Crystal & Symmetry & System & Method & Remark & Result & measured \\
\hline
HfTi$_{2}$PtS$_{8}$ (hafnium titanium platinum sulfide) & C2/m & - & r²SCAN & - & harmonic average of the effective mass of holes over crystal directions 0.586 m0; isotropic shear modulus μ (Hill approximation) 29.93 GPa; Young's modulus (Voigt–Reuss–Hill average) 74.72 GPa; ν$_{VRH}$ 0.248; longitudinal wave speed c$_{L}$ in a polycrystal 4.274 km/s & - \\
rock-salt zirconium carbide & Fm$\bar{3}$m & -1% [111] uniaxial strain & rSCAN & - & mean atomic volume 12.9 A^3/atom & unstrained ZrC (Fm-3m): volume 12.98 Å³/atom (298 K, diffraction) \\
Hf$_{2}$SiAs$_{3}$ & P$\bar{4}$m2 & - & HSE06 & - & calculated VBM–CBM gap 0.00 eV & - \\
CaMgAsH & P4/nmm & - & PBEsol & - & E$_{form}$ -0.77 eV/atom & - \\
Rb$_{2}$Cd$_{2}$SnTe$_{4}$ (rubidium cadmium tin telluride) & C2/m & - & PBEsol & - & mean atomic volume 35.2 A^3/atom & - \\
Ba2Co2Zn & R-3m & - & PBEsol+DMFT & - & long-time d-shell moment in the paramagnet (maximum over sites) 0.546 μB; highest instantaneous on-site magnetic moment of the d electrons 1.435 μB; mass enhancement m*/m 1.894 & - \\
HfNbGe2 & Imm2 & - & PET-OMat-S (machine-learned potential) & - & softest optical mode frequency at q = 0 (negative if unstable) 74.36 cm^-1 & - \\
LiPS & P2$_{1}$/m & - & rVV10 & - & mean atomic volume 19.0 A^3/atom & - \\
LaLuIr$_{4}$B$_{4}$N$_{2}$ & Cmmm & - & HSE06 & - & E$_{form}$ -1.00 eV/atom & - \\
MgPbGeO$_{4}$ & Pmc2$_{1}$ & keeping the CdPbGeO$_{4}$ lattice & mBEEF & doubtful: the gap is so narrow that the bands may be crossed or inverted & calculated VBM–CBM gap 0.05 eV & - \\
Cu$_{2}$Co$_{2}$PtNi intermetallic & P4/mmm & +1% equibiaxial strain in (001) & r²SCAN & - & perpendicular strain ε$_{⊥}$ along the (001) normal -1.419 % & - \\
KLi$_{2}$P (potassium lithium phosphide) & R$\bar{3}$m & - & LMBJ & - & effective mass of electrons 0.38 m0 & - \\
CaMg$_{2}$N$_{2}$ (calcium magnesium nitride) & P$\bar{3}$m1 & - & PBEsol & - & calculated minimum direct band gap 2.149 eV & band gap 3.25 eV (powder, optical reflectance) \\
Ba$_{2}$Pd$_{3}$P (barium palladium phosphide) & Pmm2 & - & PBEsol & - & room-temperature resistivity 72.5 μΩ cm & - \\
TiAl (titanium aluminide) & P6$_{3}$/mmc & - & PET-OMAD-S (machine-learned potential) & - & isotropic shear modulus μ (Hill approximation) 61.78 GPa; Young's modulus (Voigt–Reuss–Hill average) 151.2 GPa; elastic constant C$_{11}$ 149.5 GPa; elastic constant C$_{12}$ 58.12 GPa; elastic constant C$_{13}$ 51.99 GPa; elastic constant C$_{33}$ 205.0 GPa & TiAl (P4/mmm): shear modulus 58.5 GPa (single crystal, relaxed, resolved on {111}<11-2> slip system, from measured elastic constants), Young's modulus 170 GPa \\
CuIn$_{2}$PSe$_{2}$ & I$\bar{4}$m2 & - & WC & - & mean atomic volume 25.2 A^3/atom & - \\
ordered CdS$_{0.5}$Se$_{0.5}$ & I$\bar{4}$2d & - & PET-OMat-S (machine-learned potential) & - & mean atomic volume 28.0 A^3/atom & - \\
CaZrPt$_{2}$Sn intermetallic & I$\bar{4}$m2 & - & r²SCAN & - & softest optical mode frequency at q = 0 (negative if unstable) 78.76 cm^-1 & - \\
In$_{2}$Al$_{3}$As$_{3}$Sb$_{2}$ & R3m & - & HSE06 & doubtful: the gap is so narrow that the bands may be inverted & harmonic average of the effective mass of holes over crystal directions 0.138 m0 & - \\
trigonal barium disilicide & - & - & TPSS & - & E$_{form}$ -0.41 eV/atom & BaSi2 (Pnma): formation enthalpy -140 kJ/mol (powder, Knudsen effusion vapour pressures) \\
Ba$_{2}$AlO$_{3}$Br & P4/nmm & - & HSE06 & - & calculated VBM–CBM gap 4.57 eV & - \\
Zr$_{2}$CuP (zirconium copper phosphide) & Amm2 & - & r²SCAN & - & electron-phonon coupling constant λ 0.337; electron mean free path at room temperature 5.042 nm & - \\
Sc$_{3}$BiSeTe$_{5}$ & Cm & -1% equibiaxial strain in (100) & optB88-vdW & - & calculated minimum direct band gap 0.698 eV & - \\
WNi4 & I4/m & - & PBEsol & - & E$_{form}$ -0.13 eV/atom & - \\